Simulation summary

| crystal | space group | case | method | remark | volume per atom [Å³ per atom] | measured |
|---|---|---|---|---|---|---|
| TaNbS4 | P-3m1 | -1% biaxial strain in the (0001) plane | r2SCAN+D3(BJ) | - | 18.9 | - |
| Mn2WGe | P4/mmm, #123 | +2.25% biaxial strain in the (001) plane | DFT-PBEsol | - | 12.8 | - |
| C4H4GaI3N2 | P-1 | -3.6% biaxial strain in the (010) plane | r2SCAN+D3(BJ) | - | 18.4 | unstrained C4H4GaI3N2 (P-1): volume 19.56 Å³/atom (123 K, diffraction) |
| TiZr2Se3Te3 | P3m1, #156 | at 4.5 GPa | r2SCAN+D3(BJ) | - | 24.2 | - |
| Ga5NiU | P4/mmm, #123 | - | DFT-PBEsol | not the ground state | 16.7 | volume 17.32 Å³/atom (diffraction) |
| Se2S | P21, #4 | - | HSE06+D3 | - | 29.8 | - |
| Cd3BN3 | P4/mmm | - | DFT (LDA) | - | 12.7 | - |
| Al2ScGaN4 | I-4m2, #119 | - | DFT (LDA) | - | 9.2 | - |
| CH2ClI | Pna21, #33 | -0.5% biaxial strain in the (001) plane | r2SCAN+D3(BJ) | - | 19.7 | unstrained CH2ClI (Pna21): volume 20.71 Å³/atom (180 K, diffraction) |
| Al2Ni2PtIrTi2 | P-4m2, #115 | - | PET-OMat-S (machine-learned potential) | - | 14.0 | - |
| Li2NiBr5 | Cm | +0.8% biaxial strain in the (010) plane | DFT-PBEsol | - | 24.6 | - |
| MgErNi4 | F-43m | - | DFT-r2SCAN | - | 13.7 | - |
| Ti2Ta5W | P-4m2, #115 | - | DFT-r2SCAN | - | 17.7 | - |
| GeSb2S4 | I-4m2, #119 | - | AM05 | - | 22.5 | - |
| Ag2CaGeS4 | I-42m, #121 | - | DFT-r2SCAN | - | 21.6 | - |
| chromium | Im-3m, #229 | - | DFT (LDA) | - | 10.9 | volume 11.99 Å³/atom (diffraction) |
| Hg3Zn2S5 | R3m | - | Stillinger-Weber (force field) | - | 22.9 | - |
| BaGa4O7 | Pmn21 | +0.5% biaxial strain in the (001) plane | DFT-PBEsol | - | 14.3 | - |
| SnRu2Zr | Fm-3m, #225 | - | optB86b-vdW | - | 16.6 | - |
| Cd4SSe3 | P3m1 | - | Stillinger-Weber (force field) | - | 26.9 | - |
| Ti5CuNi2 | Imm2, #44 | - | DFT-PBEsol | - | 13.9 | - |
| CaCrO2 | P4/mmm | - | DFT-PBEsol | not the ground state | 11.6 | - |
| silica | P6322, #182 | - | DFT-HSE06 | - | 16.0 | SiO2 (P3121): volume 12.58 Å³/atom (diffraction) |
| Pb4H8N2S2 | C2/c | - | rVV10 | - | 16.3 | - |
| PtZr3S6Se2 | P3m1, #156 | - | HSE06+D3 | - | 23.1 | - |
| Sb2AlPAs2 | P3m1, #156 | at 3 GPa | DFT-r2SCAN | - | 27.2 | - |
| LaVNO | P4/mmm | - | DFT-r2SCAN | - | 14.8 | - |
| ordered Ga0.625Al0.375As | R3m, #160 | R3m order with 12% unlike pairs | DFT-r2SCAN | - | 22.8 | - |
| WRbCsO4 | I-4, #82 | - | CHGNet 0.3.0+D3(BJ) (machine-learned potential) | - | 30.3 | - |
| ZnGaNO | Pca21 | +1.5% uniaxial strain along [100] | PET-OMat-S (machine-learned potential) | - | 12.2 | - |
| Nb2HfP | Cmcm, #63 | - | DFT-PBEsol | - | 17.0 | - |
| V2RbCsN4 | F-43m, #216 | -1.2% biaxial strain in the (001) plane | MS-PBEl | - | 18.1 | - |